Calculated properties

rhombohedral SnSi4C5 (No. 160), pressurized to 9 GPa
functional: PET-MAD-S 1.6 (machine-learned potential)
mean atomic volume: 11.0 A^3/atom

rhombohedral InAlCuO4 (No. 160)
functional: DFT (PBE)
density of electronic states g(E) within roughly 0.2 eV on either side of the Fermi level: 0.395 states/eV per atom
spin polarisation of the electronic states near the Fermi level: -84.42 %
maximum local spin moment: 0.615 μ_B

gallium selenide, nanosheet
functional: PBE+D3
IP: 5.83 eV

hexagonal Co2RhNiP2 (No. 189), pressurized to 15 GPa
functional: DFT (r2SCAN)
computed band gap E_g: 0.00 eV

SrTiO3 (Amm2), +3% uniaxial strain along [001]
functional: DFT (r2SCAN)
mean atomic volume: 12.2 A^3/atom
experimental value: unstrained SrTiO3 (Pm-3m): volume 11.85 Å³/atom (diffraction)

SnH (P42/mmc)
functional: DFT (PBE)
density of electronic states g(E) within roughly 0.2 eV on either side of the Fermi level: 0.319 states/eV per atom
average v_F: 10.40 10⁵ m/s

orthorhombic TiMoAl2 (No. 38)
functional: EAM (force field)
incompressibility: 73 GPa

monoclinic Mn3Fe3Ga2 (No. 12)
functional: optB86b-vdW
remark: doubtful: it includes the strain energy of another functional's geometry
enthalpy of formation: -0.06 eV/atom

tetragonal SrZrO2Te (No. 123)
functional: LDA (VWN)
remark: doubtful
directional harmonic mean hole mass ⟨1/m_h*⟩⁻¹: 1.757 m_0

tetragonal SrPbTi2O6 (No. 99)
functional: DFT (PBEsol)
enthalpy of formation: -2.85 eV/atom

rhombohedral sodium niobate (No. 160), under biaxial strain of +0.75% in the (0001) plane
functional: DFT (PBE)
remark: doubtful
nearest-neighbor distance averaged over all atoms: 2.027 angstrom
shortest bond length from O to its first coordination sphere: 1.893 angstrom

tetragonal Sr2Co2O5 (No. 123), ferromagnetic
functional: LDA+U
density of electronic states g(E) within roughly 0.2 eV on either side of the Fermi level: 0.412 states/eV per atom
spin polarisation of the electronic states near the Fermi level: -86.58 %
maximum local spin moment: 2.762 μ_B
experimental value: SrCoO2.5 (Ima2): ordered moment 3.12 μB (for Co, give or take 0.13, the larger of two, on the octahedral site, at 10 K, by neutron diffraction, on a powder)